DFT results

| Crystal | Space group | Functional | Atomic volume [Å³/atom] | measured |
|---|---|---|---|---|
| TbTi2N | Cmmm | r²SCAN | 16.6 | - |
| HfSn2F8 | C2/m | r²SCAN+rVV10 | 16.6 | - |
| Sc6Ni2Ru | Immm | r²SCAN | 18.9 | - |
| Mn2FeSbO6 | R3 | r²SCAN+U | 11.4 | - |
| antifluorite dirubidium oxide | - | r²SCANh | 25.4 | volume = 25.52 Å³/atom (diffraction) |
| Ni2HfSi | Fm-3m | r²SCAN | 13.1 | - |
| YMgCo2Ni2 | Imm2 | r²SCAN | 14.3 | - |
| V3Mn4Al | Pmmm | r²SCAN | 13.6 | - |
| Ra3CrS5 | P6_3/mcm | r²SCAN | 26.9 | - |
| HgGa2Se3 | Pmma | r²SCAN | 27.0 | - |
| NiSbAs | P2_13 | r²SCAN | 18.1 | - |
| Y3Ni6Ge2 | Im-3m | r²SCAN | 15.5 | - |
| Fe2Al3Si | Fd-3m | BEEF-vdW | 12.9 | - |
| AlTi4Se4S4 | F-43m | r²SCAN | 21.4 | - |
| MgCdSi2P4 | I-4 | r²SCAN | 21.0 | - |
| Ce3Ta2N6 | I4/mmm | r²SCAN | 14.6 | - |
| chalcopyrite LiInSe2 | I-42d | r²SCAN+rVV10 | 25.8 | - |
| Mn23C6 | Fm-3m | r²SCAN | 10.4 | volume = 10.25 Å³/atom (298 K, diffraction) |
| Ti3Zn3C | Fd-3m | r²SCAN | 13.6 | - |
| In3Se2S2 | C2/m | r²SCAN | 24.0 | - |
| MnFe5 | Amm2 | r²SCAN | 12.6 | - |
| ErCo2B2 | I4/mmm | r²SCAN | 11.4 | - |
| BaGe2O5 | Cmce | r²SCAN | 12.3 | - |
| HfVGe | I4/mmm | PBEsol | 16.1 | - |
| Mg4TiN4 | P-1 | r²SCAN | 11.9 | - |
| NiMn2S4 | Fd-3m | r²SCAN | 16.9 | - |
| lithium tetrahydridoborate | Ama2 | r²SCAN | 8.3 | - |
| Cd5OS4 | P21 | r²SCAN+rVV10 | 22.9 | - |
| BaTe2O6 | Cmcm | r²SCAN+rVV10 | 14.5 | - |
| triclinic CaSi2O5 | - | r²SCAN | 10.3 | CaSi2O5 (C2/c): volume = 10.00 Å³/atom (diffraction) |
| KBaBiO4 | I4mm | r²SCAN | 17.2 | - |
| tetragonal SiS2 | I-42d | r²SCAN | 22.3 | volume = 21.34 Å³/atom (diffraction) |